First-principles data

- pyrite-type OsTe$_{2}$: r²SCAN volume 22 Å³ per atom; vs observed: volume 21.81 Å³/atom (diffraction)
- Cu$_{4}$AlTe$_{5}$ [I$\bar{4}$, #82], (3 1 0) facet: r2SCAN+rVV10 surface energy 0.6 J/m²
- PdZrF$_{8}$ [Pc, #7]: r2SCAN+rVV10 volume 12 Å³ per atom
- CaBe$_{4}$CN$_{2}$ [P$\bar{3}$m1, #164]: r²SCAN density 2.88 g/cm³, energy above competing phases 234 meV/atom, cohesive energy 4.98 eV/atom
- Mo$_{5}$O$_{14}$Cl$_{2}$ [Cm, #8]: r2SCAN+rVV10 formation energy -2.0 eV per atom
- Na2Ti3Cl8 [R-3m]: r2SCANh calculated least direct gap 2.21 eV, density 2.52 g/cm³, energy above competing phases 6 meV/atom
- Pb5(PO4)2(P2O7) [R-3m]: r2SCANh volume 14 Å³ per atom
- anti-Ruddlesden-Popper Ca$_{4}$P$_{2}$O: r²SCAN magnetic moment 0.0 μB per atom
- Fe$_{3}$CrC$_{2}$O$_{4}$F$_{12}$ [Cm, #8]: r2SCAN+rVV10 magnetisation with spins free to turn 0.06 T, net moment per magnetic atom with spins free to turn 0.34 μB
- BiZn$_{23}$Fe$_{3}$O$_{30}$ [Cm, #8]: r2SCAN+U magnetic moment 0.0 μB per atom
- Ge$_{2}$MoO$_{7}$ [Cmmm, #65]: r2SCAN+rVV10 magnetic moment 0.0 μB per atom
- Cd2BeO3 [P21]: r²SCAN volume 11 Å³ per atom